Simulation summary

r2SCAN+rVV10 gives hexagonal AuPb2 in P63mc, no. 186 a formation energy per atom of -0.01 eV/atom. In the lab, AuPb2 (I4/mcm) shows a formation enthalpy of -9.601 kJ/mol (298 K, drop solution calorimetry in liquid lead). HSE (25% exact exchange in Si, 33% in Ge) defect energies with mass action gives 10^20.4 cm⁻³ Ga-doped silicon grown at a temperature of 1200 °C a base-10 logarithm of the hole concentration per cm³ of 20.40 and a chemical-potential supersaturation of 0.211 eV. r2SCAN+rVV10 predicts that a (101)-oriented orthorhombic BaPtZn surface in Pnma, no. 62 has an electron work function of 2.14 eV. Our DFT code (PBEsol) predicts that SiO2: α-quartz with 2 F and 2 H added, and 1 O removed, in charge state +2, structure 9a6778 has an E − E_start of -0.92 eV. PBE gives the (105) surface of Au2Be in I4/mmm a surface formation energy of 0.89 J m-2. r2SCAN gives monoclinic LiBe4AlN4 in P2/m, no. 10 an average volume per atom of 7.0 A^3/atom. r2SCAN predicts that fergusonite YNbO4 has a mass density of 5.53 g/cm3, an energy relative to competing phases of -113 meV atom⁻¹ and a cohesive energy of 7.12 eV/atom. In experiments on it, the density is 5.52 g/cm³. VASP (PBEsol), unrelaxed predicts that Ni3Ge with 3.2% Cu for Ge has an APB energy on the cross-slip plane of 442 mJ/m² and a solute-induced change in lattice parameter of -0.159 %. r2SCAN+rVV10 predicts that orthorhombic BaLa2Rh3Si3 in Pmmn, no. 59 has an average volume per atom of 22.2 A^3/atom. r2SCAN+rVV10 gives tetragonal LaRhSi in P4/nmm, no. 129 a magnetic moment per atom of 0.05 μB/atom. PBE predicts that the (331) surface of Pb in Fm-3m has a surface formation energy of 0.31 J m-2. In experiments on Pb (fcc, Fm-3m), the mean surface energy is 0.56 J/m². r2SCAN gives a (210)-oriented orthorhombic ScOF surface in Fddd, no. 70 a surface formation energy of 0.82 J m-2. PBE predicts that the (100) surface of NbRh in Pmma has an electron work function of 4.24 eV. HSE06 predicts that TlScS2 in R-3m has a calculated E_g (direct) of 2.56 eV. r2SCAN predicts that orthorhombic RbCu5S3 in Pmma, no. 51 has a magnetic moment per atom of 0.00 μB/atom. r2SCAN gives monoclinic Sr3H2(BH4)2F2 in C2/m, no. 12 an energy relative to competing phases of 1 meV atom⁻¹. HSE06+D3 predicts that rhombohedral Pb3(AsO4)Br3 in R3m, no. 160 has a calculated band-gap energy of 4.52 eV. Our DFT code (PBEsol) predicts that Si: the Si(001) surface with 1 As, 1 P and 4 H added, structure 1e5e04 has an E − E_start of -3.35 eV. HSE06 predicts that hexagonal CsRb2BN2 in P63/mmc, no. 194 has a calculated E_g (direct) of 2.76 eV. r2SCAN gives γ′-Ni3Al in Pm-3m an average volume per atom of 11.0 A^3/atom. PBE gives the (102) surface of PtBe in P4/mmm a surface formation energy of 1.73 J m-2. r2SCAN+rVV10 predicts that cubic CdRh2S4 in Fd-3m, no. 227 has a mass density of 5.65 g/cm3, an energy relative to competing phases of 4 meV atom⁻¹ and a cohesive energy of 4.29 eV/atom. Our DFT code (PBEsol) predicts that HfO2: the (−111) surface of monoclinic HfO2 with 1 C, 1 O and 2 H added, structure 25d48f has an E − E_start of -1.41 eV. VASP (RPBE) gives the Cu3Pt/Re(0001) slab strained by −0.2% and held at 190 °C an E_exch with layer 2 (minimum) of 0.80 eV, a CO–metal stretching vibration frequency in the atop geometry of 466 cm-1 and a vibrational frequency of the C–O stretch of CO on the atop site of 2050 cm-1.